{"compound": "Re₂O₅N", "space_group": "No. 123", "method": "r2SCAN", "cell volume per atom [Å^3/atom]": 13.2}
{"compound": "RbHgGeF7", "space_group": "Cmcm", "method": "r2SCAN", "remark": "without LO-TO splitting", "ω_max(Γ) [cm⁻¹]": 678}
{"compound": "ilmenite-type CuVO₃", "space_group": "No. 148", "method": "r2SCAN", "formation enthalpy [eV per atom]": -1.92}
{"compound": "PdBiPo", "space_group": "No. 198", "method": "PBEsol", "ωln [meV]": 7.7, "defect-free London length λL [nm]": 59, "ξ0 (clean limit) [nm]": 3082, "product λ⟨ω²⟩ of EPC constant and mean square phonon frequency [meV²]": 40}
{"compound": "PbPd(CO₃)₂", "space_group": "No. 2", "method": "B3LYP", "formation enthalpy [eV per atom]": -1.24}
{"compound": "KCu₂Se₂ (potassium copper selenide)", "space_group": "No. 139", "method": "r2SCAN", "magnetization M [μ_B/atom]": 0.00}
{"compound": "Zr2HI6", "space_group": "Amm2", "method": "optB86b-vdW", "formation enthalpy [eV per atom]": -0.83}
{"compound": "2H-LiNbSe₂", "system": "temperature: 300", "method": "Boltzmann equation in r2SCAN+D4", "average κL at 300 K (BTE, r2SCAN) [W/m-K]": 9.60, "κ_lat along the lowest-conductivity axis (T = 300 K, BTE, r²SCAN) [W/m-K]": 2.77, "fraction of the phonon thermal conductivity carried by interband tunneling at 300 K (r2SCAN BTE) [%]": 1}
{"compound": "Rb₂Sn₂O₃ (rubidium tin oxide)", "space_group": "No. 59", "measured": "Rb2Sn2O3 (R-3m): volume 23.07 Å³/atom (diffraction)", "method": "r2SCAN+rVV10", "cell volume per atom [Å^3/atom]": 22.6}
{"compound": "LiBeSi (lithium beryllium silicide)", "space_group": "No. 129", "method": "PBE", "formation enthalpy [eV per atom]": -0.03}
{"compound": "K₂Mn₂AsP", "space_group": "No. 99", "method": "r2SCAN", "remark": "or more", "highest hole effective mass in any crystal direction [mₑ]": 50}
{"compound": "Be2AuInTe4", "space_group": "I-4", "method": "r2SCAN", "formation enthalpy [eV per atom]": -0.36}
{"compound": "NbBO4", "space_group": "I41/amd", "method": "r2SCAN+rVV10", "frequency of the highest optical mode at q = 0 neglecting LO–TO splitting [cm⁻¹]": 993, "dominant Raman peak position (120–400 cm⁻¹ window) [cm⁻¹]": 238, "Raman efficiency of the most intense line between 120 and 400 cm⁻¹ [10⁻⁹ per cm and steradian]": 97.3, "total Raman scattering efficiency in the 120–400 cm⁻¹ range (excluding LO modes) [10⁻⁹ per cm and steradian]": 142.3, "integrated intensity of the strongest Raman peak between 120 and 400 cm⁻¹ relative to the whole spectrum [%]": 7}
{"compound": "intermetallic BaPd₂Al₂", "space_group": "No. 139", "method": "r2SCAN", "ρ [g/cm3]": 6.11, "energy above the lowest-energy combination of other phases [meV per atom]": 63, "cohesive energy (E_coh) [eV per atom]": 4.18, "density of states at the Fermi level [per eV per atom]": 0.46}
{"compound": "ζ-V₂O₅", "space_group": "No. 12", "measured": "V2O5 (Pmmn): cohesive energy 5.56 eV per atom; V2O5 (shcherbinaite, Pmmn): density 3.36 g/cm³ (synthetic)", "method": "r2SCAN+rVV10", "ρ [g/cm3]": 3.54, "energy above the lowest-energy combination of other phases [meV per atom]": 32, "cohesive energy (E_coh) [eV per atom]": 5.92}
{"compound": "NaCa₃F₆ (sodium calcium fluoride)", "space_group": "No. 166", "method": "r2SCAN, for the best-conducting or the mean polarisation", "interband onset energy (interband ε₂ = 1, best-conducting or average polarisation) [eV]": 10.08, "ħω_p of the lowest plasmon (most conductive polarisation or polarisation average) [eV]": 1.86}
{"compound": "LiY(CN₂)₂", "space_group": "No. 60", "method": "HSE06", "computed smallest direct band-gap energy Eg,dir [eV]": 4.77}
{"compound": "BeV₂O₆ (beryllium vanadium oxide)", "space_group": "No. 5", "method": "r2SCAN", "cell volume per atom [Å^3/atom]": 13.9}
{"compound": "Na2SrPb", "space_group": "P63/mmc", "method": "r2SCAN", "ρ [g/cm3]": 3.97, "energy above the lowest-energy combination of other phases [meV per atom]": 63, "cohesive energy (E_coh) [eV per atom]": 2.04, "density of states at the Fermi level [per eV per atom]": 0.02}
{"compound": "KBi₂VO₆ (potassium bismuth vanadium oxide)", "space_group": "No. 146", "method": "r2SCAN", "total (electronic + ionic) dielectric constant": 40.8}
{"compound": "CaWO4", "space_group": "I41/a", "method": "HSE06", "computed smallest direct band-gap energy Eg,dir [eV]": 5.69}
{"compound": "CaZrO₂ (calcium zirconium oxide)", "space_group": "No. 166", "method": "r2SCAN", "vF (rms) [10⁵ m/s]": 6.77}
{"compound": "YHO", "space_group": "No. 62", "method": "HSE06", "computed smallest direct band-gap energy Eg,dir [eV]": 4.72}
{"compound": "BaGa₃Ge (barium gallium germanide)", "space_group": "No. 107", "system": "wavelength: 200, thickness: 10", "method": "r2SCAN", "lowest plasma energy Ep over electric-field directions [eV]": 1.89, "reflectance at 200 nm [%]": 62, "plasmonic figure of merit −ε′/ε″ at 200 nm": 1.27, "L* colour parameter": 81, "redness (a*)": 1, "b*": -3}
{"compound": "rock-salt YN", "space_group": "Fm-3m", "measured": "formation enthalpy -299.2 kJ/mol, or -1.551 eV/atom (cubic, 298 K)", "method": "HSE06", "formation enthalpy [eV per atom]": -1.81}
{"compound": "ThTi2O6", "space_group": "C2/m", "measured": "highest zone-centre phonon 765 cm⁻¹ (brannerite (monoclinic), ceramic, Raman spectroscopy)", "method": "r2SCAN", "remark": "without LO-TO splitting", "ω_max(Γ) [cm⁻¹]": 763}
{"compound": "ε-TaN", "space_group": "No. 189", "method": "r2SCAN", "lowest plasma energy Ep over electric-field directions [eV]": 3.21, "flat-surface solar absorptance [%]": 54, "plasmonic figure of merit −ε′/ε″ at 633 nm": 0.00, "reflectance at 633 nm [%]": 43}
{"compound": "Zr₂H (zirconium hydride)", "space_group": "No. 224", "method": "PBEsol", "ωln [meV]": 12.0, "defect-free London length λL [nm]": 52, "ξ0 (clean limit) [nm]": 90, "superconducting gap variation over the Fermi surface [%]": 34, "product λ⟨ω²⟩ of EPC constant and mean square phonon frequency [meV²]": 276}
{"compound": "BiTaO4", "space_group": "C2/c", "measured": "BiTaO4 (P-1): band gap 2.77 eV (powder, UV-visible diffuse reflectance); BiTaO4 (P-1): band gap 3.06 eV (powder, UV-vis diffuse reflectance)", "method": "HSE06", "computed smallest direct band-gap energy Eg,dir [eV]": 4.40, "computed fundamental gap including spin–orbit effects [eV]": 3.67}
{"compound": "TlAgCdSe₂ (thallium silver cadmium selenide)", "space_group": "No. 10", "method": "HSE06", "computed smallest direct band-gap energy Eg,dir [eV]": 0.94}
{"compound": "cubic perovskite RbMgF3", "space_group": "Pm-3m", "method": "r2SCAN+rVV10", "pressure coefficient of the mean refractive index [10⁻³ per GPa]": 2.71, "maximum stress-optic coefficient [per TPa]": 0.78, "maximum acousto-optical figure of merit n⁶p²/(ρv³) for longitudinal sound waves [10⁻¹⁵ s³/kg]": 0.28, "max. Brillouin FOM (n⁷p²/ρv) [10⁻⁹ m² s/kg]": 14.0}
{"compound": "NiP₂ (nickel phosphide)", "space_group": "No. 62", "measured": "NiP2 (C2/c): volume 14.59 Å³/atom (diffraction)", "method": "r2SCAN", "cell volume per atom [Å^3/atom]": 14.9}